According to DFT-PBE, LiNbO2 (P63/mmc) (+0.5% biaxial strain in the (0001) plane) has an average volume per atom of 9.8 Å3/atom. When unstrained LiNbO2 (P63/mmc) is measured, the volume is 9.66 Å³/atom (diffraction).
According to MACE-MPA-0 (machine-learned potential), RuIr2NbO8 (Cmm2) (+0.8% uniaxial strain along [001]) has a total energy per atom referenced to zero strain of 0.408 meV per atom and a longitudinal stress in uniaxial tension (+) or compression (−) of 1.476 GPa.
According to GW (G₀W₀@PBE), Mo2SSe2Te (P3m1) (-2.25% uniaxial strain along [0001], other dimensions held) has a calculated bandgap energy of 0.73 eV.
At the DFT-PBE level, tetragonal Pb2ZrSnO6 (P4/mmm) shows a conduction-band effective mass of 0.27 mₑ.
At the SevenNet-0 (machine-learned potential) level, rhombohedral LiNbO3 (R3c) (remark: without LO-TO splitting) shows an ω_max(Γ) of 837 cm-1. Experimentally, LiNbO3 (R-3) has a highest zone-centre phonon of 738 cm⁻¹ (powder, Raman scattering).
At the DFT-r2SCAN level, hexagonal W3Mo5N8 (P-6m2) (5 GPa) shows a relative volume change of -1.279 %.
According to DFT (LDA), B-Nb2O5 has a calculated minimum vertical band gap of 2.626 eV. As measured, Nb2O5 (orthorhombic, Pbam) has a band gap of 3.5 eV.
According to DFT-PBE, orthorhombic TaVN2 (Pmm2) ([100] axis strained uniaxially by -3%) has an a of 2.705 Å, a length of lattice vector b of 2.883 Å, a c of 4.950 Å, a crystallographic density Dx of 11.18 g/cm^3, a mean distance to the closest neighbouring atom of 2.123 Å and a shortest N nearest-neighbour distance of 2.104 Å.
At the DFT-PBE level, orthorhombic Ag4CuNiGe2 (Pmm2) shows a crystallographic density Dx of 9.019 g/cm^3, a mean distance to the closest neighbouring atom of 2.698 Å, an a of 4.428 Å, a length of lattice vector b of 5.613 Å, a c of 5.178 Å and a mean distance between the germanium site and the 12 closest atoms of 2.830 Å.
At the PET-OMat-S (machine-learned potential) level, trigonal PdCuIn (P3m1) shows an average volume per atom of 16.2 Å3/atom.
According to DFT-PBE, tetragonal Al3As2Sb (I-4m2) ([001] axis strained uniaxially by +0.75%) has a conduction-band effective mass of 0.11 mₑ.
According to PET-OMAD-S (machine-learned potential), Ta2S5 (C2/m) (at 1 GPa) has an average volume per atom of 23.5 Å3/atom.